Computed values

When rhombohedral Al3B11O33V8 (R32) is calculated with r2SCAN, the bulk modulus is 210 GPa.
We ran r2SCAN on tetragonal H3Rh (P4/nmm) and found that its magnetization M is 0.00 μ_B/atom.
When monoclinic GeNaNbO5(20-1) (Cc) is calculated with r2SCAN+rVV10, the γ_surf is 1.09 J/m².
We ran r2SCAN on YZn2Ga (Cmcm) and found that its modulus of rigidity (G) is 45 GPa and its Young's modulus is 114 GPa.
When orthorhombic Bi2MoO6 (Pca21) is calculated with r2SCAN+U, the V/N is 13.9 Å^3/atom. When it is measured, the volume is 13.59 Å³/atom (diffraction).
We ran Boltzmann equation in PET-MAD, on a structure that the potential relaxed and DFT didn't on Y2Ti2O5S2 (I4/mmm) (temperature: 300) and found that its coherence (tunnelling) conductivity normalised to total κL at room temperature (BTE, MLIP force constants) is 7.37 %, its fractional four-phonon scattering rate Γ4/Γ_tot of heat-carrying phonons at room temperature from the Boltzmann transport equation (BTE) using an ML interatomic potential is 5.6 %, its Λ at κ_cum/κL = 0.5 (MLP-based phonon BTE, 300 K) is 18.0 nm, its a-axis lattice thermal conductivity at room temperature (BTE, machine-learned potential) is 8.03 W/mK, its lattice thermal conductivity along the b axis at room temperature from the Boltzmann transport equation with a machine-learning potential is 8.03 W/mK and its lattice thermal conductivity κL in the c direction at room temperature from the phonon BTE with a machine learning interatomic potential is 3.07 W/mK.
When trigonal AlC2NSi2 (P3m1) is calculated with r2SCAN, the bulk modulus is 220 GPa.
We ran rev-vdW-DF2 on Na8Pd4TeS7 (P1) and found that its computed energy band gap is 0.81 eV.
When rhombohedral Al3H2NaO6 (R-3m) is calculated with r2SCAN (remark: without LO-TO splitting), the maximum zone-center phonon frequency (no LO-TO splitting) is 1965 cm⁻¹.
We ran r2SCAN on orthorhombic Ga6S4Se4Te (Pmmn) and found that its ion-clamped dielectric constant (r²SCAN) is 6.12.
When trigonal Mg2N2OTa (P-3m1) is calculated with r2SCAN, the mass density is 7.53 g/cm^3, the cohesive energy is 5.79 eV atom⁻¹ and the electronic density of states at the Fermi level N(EF) is 0.161 per eV per atom.
We ran r2SCAN on NiPt2Se3 (P42/mbc) (temperature: 300) and found that its 4ph scattering rate Γ_4ph normalised by the total rate for heat-carrying modes at room temperature (BTE with r2SCAN force constants) is 8.7 % and its cutoff MFP giving half of the total lattice thermal conductivity at room temperature by the BTE with the r2SCAN meta-GGA is 109.4 nm.
When rhombohedral InSc7Se16Sn4 (R3m) is calculated with Meep, on r2SCAN+rVV10 with the gap of HSE06, the wire grid polarizer contrast ratio at 365 nm is 46.6 dB and the wire-grid transmittance T at λ = 365 nm is 55 %.
When Bi4Ta6Nb13O13 (P4mm) is calculated with r2SCAN, the ΔHf is -1.52 eV atom⁻¹.
When TlCu3In6SnSe13 (R3) is calculated with r2SCAN+rVV10, the V/N is 27.0 Å^3/atom.
When Nd2Cd6S9 (P31m) is calculated with Meep, on r2SCAN with the gap of HSE06, the wire grid polarizer contrast ratio at 193 nm is 37.0 dB and the wire-grid transmittance T at λ = 193 nm is 25 %.
We ran Boltzmann equation in r2SCAN, with Ge's mass set to 28.1 on monoclinic GeNa2P6Si3 (C2) (temperature: 300, mass of: Ge, mass: 28.1) and found that its wave-like tunneling fraction of the lattice thermal conductivity at room temperature from the Boltzmann transport equation in r2SCAN with the mass of one element altered is 36.85 %, its relative weight of four-phonon processes in the scattering of heat-conducting phonons at room temperature after changing the mass of one atomic species (r2SCAN Boltzmann transport) is 23.8 %, its Λ50 at room temperature (phonon BTE, r2SCAN, mass of one element changed) is 3.6 nm, its a-axis lattice thermal conductivity κ_lat at room temperature with mass substitution on one element (r2SCAN, phonon BTE) is 1.61 W/mK, its b-direction κph at room temperature from the Peierls–Boltzmann equation at the r²SCAN level, with one element assigned a different atomic mass is 1.49 W/mK and its c-axis lattice thermal conductivity at room temperature from the Boltzmann transport equation in r2SCAN with the atomic mass of one element altered is 0.46 W/mK.
We ran r2SCAN+rVV10, for the best-conducting or the mean polarisation on LiMg4Cu4Ge4 (Pmm2) and found that its lowest plasmon energy for the electric field along the most conductive direction or averaged over directions is 1.82 eV.
We ran r2SCAN+rVV10 on ZrTiO4 (P21) and found that its ΔHf is -3.54 eV atom⁻¹. Experiment gives ZrTiO4 (alloy, Pbcn) a formation enthalpy of -2024 kJ/mol (298 K, oxide-melt solution calorimetry).
We ran r2SCAN on monoclinic Cs2GeO3 (C2/m) (temperature: 300) and found that its lattice contribution to the c-axis thermal conductivity at room temperature from Boltzmann transport theory at the r2SCAN level is 0.67 W/mK.
We ran r2SCAN+rVV10 on trigonal C29H4 (P-3m1) and found that its modulus of rigidity (G) is 113 GPa and its Young's modulus is 270 GPa.
We ran r2SCAN+rVV10 on tetragonal N4OSr3 (I4/mmm) and found that its computed energy band gap is 0.37 eV.
We ran r2SCAN on rhombohedral Li7NbO6 (R3) and found that its modulus of rigidity (G) is 62 GPa and its Young's modulus is 156 GPa.
When cubic AlCo2Rh3S8 (P4332) is calculated with r2SCAN+rVV10, the bulk modulus is 109 GPa.